Simulation summary

LDA run on Au8Ag3 (C2/m), +3% biaxial strain in the (001) plane (remark: doubtful: the k-mesh, or the interpolation on it, may be too coarse) finished: N(E) within ~0.4 eV of EF = 0.272 states/eV per atom
PBEsol+SOC run on Mg2GdLi (I4/mmm), on the lattice of Mg2GdAg finished: N(E) within ~0.4 eV of EF = 1.024 states/eV per atom, maximum atom-resolved spin moment = 6.939 μ_B, magnitude of the largest atomic orbital magnetic moment = 0.063 μ_B
r2SCAN+rVV10 run on Pt4Rh2NiAl7 (C2/m) finished: N(E) within ~0.4 eV of EF = 0.395 states/eV per atom
vdW-DF run on PtSSe (P3m1), biaxial ε∥ = +1.5%, (0001) plane finished: N(E) within ~0.4 eV of EF = 0.164 states/eV per atom
BLYP run on B19 TiPd (Pmma) finished: N(E) within ~0.4 eV of EF = 1.226 states/eV per atom
r²SCAN run on Cu3AgPb2S4Se2 (P1) finished: N(E) within ~0.4 eV of EF = 0.603 states/eV per atom
SCAN+rVV10 run on AlGaNAs (Pmm2) finished: N(E) within ~0.4 eV of EF = 0.115 states/eV per atom
rev-vdW-DF2 run on Fe7Mn3PdNi3 (P4mm) (remark: doubtful) finished: N(E) within ~0.4 eV of EF = 1.075 states/eV per atom, electron spin polarization in an energy window around EF = -15.93 %, maximum atom-resolved spin moment = 2.589 μ_B
PBEsol run on W2MnPtNi2 (P4mm), biaxial ε∥ = +0.8%, (100) plane finished: N(E) within ~0.4 eV of EF = 0.916 states/eV per atom, maximum atom-resolved spin moment = 2.735 μ_B, strain-induced change in total energy = 2.536 meV per atom, average of the two in-plane principal stresses (tension taken as positive) = 3.856 GPa
vdW-DF2 run on Co2B (Fddd), spins ferromagnetic finished: N(E) within ~0.4 eV of EF = 1.062 states/eV per atom, electron spin polarization in an energy window around EF = -40.57 %, maximum atom-resolved spin moment = 0.977 μ_B [experiment: Co2B (tetragonal CuAl2-type, I4/mcm): ordered moment = 0.8 μB (for Co)]
PBEsol run on TiFeB2 (P2_1/c) finished: N(E) within ~0.4 eV of EF = 0.656 states/eV per atom, electron spin polarization in an energy window around EF = -22.44 %, maximum atom-resolved spin moment = 1.216 μ_B
r2SCAN+D3(BJ) run on ordered Hf0.5Zr0.5S1.25Te0.75 (Pm), ε_[001] = -2.4%, uniaxial finished: N(E) within ~0.4 eV of EF = 0.142 states/eV per atom, strain-induced change in total energy = 5.104 meV per atom, uniaxial stress (tension positive) = -2.559 GPa
rVV10 run on ordered ReTiS1.5Te2.5 (P3m1) finished: N(E) within ~0.4 eV of EF = 0.774 states/eV per atom
r²SCAN run on BaSnCuSe3 (P2_1/m), +2% biaxial (010) strain at constant perpendicular cell length finished: N(E) within ~0.4 eV of EF = 0.479 states/eV per atom, strain-induced change in total energy = 5.145 meV per atom, average of the two in-plane principal stresses (tension taken as positive) = 1.378 GPa
OFR2 run on CsMnC3N3 (Fm-3m), ε_[111] = -0.75%, uniaxial finished: N(E) within ~0.4 eV of EF = 0.225 states/eV per atom, electron spin polarization in an energy window around EF = -97.73 %, maximum atom-resolved spin moment = 1.470 μ_B
r²SCAN run on LuCrO4 (C2/c) finished: N(E) within ~0.4 eV of EF = 0.240 states/eV per atom, electron spin polarization in an energy window around EF = 99.99 %, maximum atom-resolved spin moment = 1.020 μ_B